{"compound": "zirconium vanadium antimonide (Zr2VSb)", "space_group": "No. 121", "system": "non-spin-polarized", "method": "r²SCAN", "volume per atom [Å3/atom]": 20}
{"compound": "RbScAs2O7", "space_group": "No. 14", "lab value": "volume 15.93 Å³/atom (293 K, diffraction)", "method": "r²SCAN", "volume per atom [Å3/atom]": 16}
{"compound": "Ni2InSb", "space_group": "Pmma", "method": "r²SCAN", "volume per atom [Å3/atom]": 17}
{"compound": "Na20Sr6P3", "space_group": "P-3", "method": "r²SCAN", "volume per atom [Å3/atom]": 40}
{"compound": "Y2ScOsC4", "space_group": "Immm", "method": "r²SCAN", "volume per atom [Å3/atom]": 13}
{"compound": "orthorhombic calcium titanium trioxide", "lab value": "volume 11.17 Å³/atom (diffraction)", "method": "r²SCAN", "volume per atom [Å3/atom]": 11}
{"compound": "lithium palladium hydride (LiPdH2)", "space_group": "No. 123", "method": "r²SCAN", "volume per atom [Å3/atom]": 9}
{"compound": "Ti4Mo3Zn", "space_group": "P4mm", "method": "r²SCAN", "volume per atom [Å3/atom]": 16}
{"compound": "LiLaSiS4", "space_group": "No. 82", "method": "r2SCAN+rVV10", "volume per atom [Å3/atom]": 22}
{"compound": "LaPd2Ga2", "space_group": "P4/nmm", "method": "r²SCAN", "volume per atom [Å3/atom]": 20}
{"compound": "LiYPt2", "space_group": "Fm-3m", "method": "GGA-PBEsol", "volume per atom [Å3/atom]": 17}
{"compound": "TeOF2", "space_group": "No. 19", "lab value": "TeOF2 (P21): volume 15.07 Å³/atom (diffraction)", "method": "r2SCAN+rVV10", "volume per atom [Å3/atom]": 15}
{"compound": "cesium metaniobate", "space_group": "No. 57", "lab value": "CsNbO3 (P21/c): volume 18.67 Å³/atom (diffraction)", "method": "r²SCAN", "volume per atom [Å3/atom]": 21}
{"compound": "AsSBr", "space_group": "No. 40", "method": "r2SCAN+D4", "volume per atom [Å3/atom]": 31}
{"compound": "intermetallic YRh", "space_group": "No. 62", "lab value": "YRh (Pm-3m): volume 19.77 Å³/atom (diffraction)", "method": "r²SCAN", "volume per atom [Å3/atom]": 21}
{"compound": "Tl2CdBr8", "space_group": "P-3", "method": "rev-vdW-DF2", "volume per atom [Å3/atom]": 37}
{"compound": "CuGa2PSe2", "space_group": "No. 119", "method": "HSE", "volume per atom [Å3/atom]": 22}
{"compound": "intermetallic LiRhIn2", "space_group": "No. 225", "method": "r²SCAN", "volume per atom [Å3/atom]": 17}
{"compound": "mercury iodide (HgI3)", "space_group": "No. 59", "method": "r2SCAN+D4", "volume per atom [Å3/atom]": 43}
{"compound": "Na2LiB3O6", "space_group": "No. 15", "method": "r²SCAN", "volume per atom [Å3/atom]": 10}
{"compound": "titanium nickel nitride (Ti3NiN)", "space_group": "No. 140", "method": "r2SCAN+rVV10", "volume per atom [Å3/atom]": 13}
{"compound": "copper tin chloride (CuSnCl3)", "space_group": "No. 161", "method": "r2SCAN+rVV10", "volume per atom [Å3/atom]": 25}
{"compound": "HfRhGe", "space_group": "P-62m", "method": "r²SCAN", "volume per atom [Å3/atom]": 16}
{"compound": "L10 CuAu", "space_group": "P4/mmm", "lab value": "volume 14.39 Å³/atom (diffraction)", "method": "r²SCAN", "volume per atom [Å3/atom]": 15}